formula, symmetry, case, expt., functional, remark, calculated bandgap [eV]
Ti3Cu2Al4, C2/m, "(110) surface, 11.2 Å film", -, hybrid DFT (HSE06), -, 0.00
NaHCl2, Pnnm, -, -, hybrid DFT (HSE06), -, 6.89
BaCaRh6Ge4, P6/mmm, -, -, HSEsol, -, 0.00
Cu2Te, Cmcm, "sheet, 1 layer", "bulk Cu2Te (phase not stated): optical gap 1.04 eV (approximate value, optical)", rVV10, -, 0.00
VPt6Pd, P4/mmm, -, -, rev-vdW-DF2, -, 0.00
LaNiGe2, Cmcm, "(001) face, 6.3 Å thick layer", -, hybrid DFT (HSE06), -, 0.00
Sr2In3Bi2, C2/m, -, -, N12, -, 0.00
Li2IrSi3, P6_3/mmc, "(10-10) face, 4.3 Å thick layer", "bulk Li2IrSi3 (phase not stated): band gap 0 eV (a metal, no gap)", DFT (PBEsol), -, 0.00
BaSr, P-3m1, -, -, hybrid DFT (HSE06), -, 0.00
low-cristobalite beryllium fluoride, -, "(001) face, 6.6 Å thick layer", -, GW (G0W0@r2SCAN), doubtful, 12.64
Ca3Pt2In3, P-62m, -, -, r2SCAN+SOC, -, 0.00
CuGe2P3, Cc, "(010) face, 11.3 Å thick layer", bulk CuGe2P3 (phase not stated): band gap 0.9 eV (298 K), hybrid DFT (HSE06), -, 0.35
Sc8Ag4Zn3Cd, Fmm2, -, -, DFT (PBEsol), -, 0.00
Sc4Rh8TlInAl2, I4/mmm, -, -, hybrid DFT (HSE06), -, 0.00
Sc2ZnAl3, P6_3/mmc, "(10-10) face, 13.8 Å thick layer", -, SG4, -, 0.00
VTaO4, P2_1/c, "(010) face, 9.4 Å thick layer", -, hybrid DFT (HSE06), -, 2.57
MgSn5Te6, C2/m, -, -, rVV10, -, 0.20
Au6Si, R-3, -, -, PBEsol+SOC, -, 0.00
MgAuZn2, I-4m2, -, -, DFT (PBEsol), -, 0.00
Na3BrI2, I4/mmm, "(110) face, 9.4 Å thick layer", -, hybrid DFT (HSE06), -, 4.86
Nb4V2C3, -, "(10-10) slab, ~9 Å slab cut parallel to {11-20} of the hexagonal parent structure, with W occupying the outermost Nb sites", -, HISS, -, 0.00
TiTaNiAu, P4mm, "(110) surface, 6.7 Å film", -, hybrid DFT (HSE06), -, 0.00
cobalt, P6/mmm, "(0001) face, 4.0 Å thick layer", "bulk Co (P63/mmc): band gap 0 eV (a metal, no gap)", DFT (r2SCAN), -, 0.00
Fe2Co3Ge, P-3m1, "(10-10) face, 3.4 Å thick layer", -, hybrid DFT (HSE06), -, 0.00
Y3Pt2AuZn3, P-62m, "(10-10) face, 12.6 Å thick layer", -, hybrid DFT (HSE06), -, 0.00
Ba3Mg2, P4/mmm, "(110) face, 9.1 Å thick layer", -, hybrid DFT (HSE06), -, 0.00
HfSTe, P3m1, "2D sheet, 1L", -, TM, doubtful: the gap is so narrow that the bands may be crossed or inverted, 0.06
MgBe2Zn2S5, R3m, "(11-20) face, 3.7 Å thick layer", -, DFT (PBEsol), -, 3.31
LaRuNiGa2, P4/nmm, -, -, DFT (PBEsol), -, 0.00
Cs4KH5, -, "(11-20) slab, approximately 9 Å thick, indexed in the ordered unit cell, with Rb on the outermost Cs sites", -, HSEsol, -, 3.13
LiH4PCO3, P21/c, -, -, r2SCAN+D3(BJ), doubtful: the cell isn't fully relaxed, 6.49
rocksaline MgWN2, -, -, -, GW (G0W0@r2SCAN), -, 1.60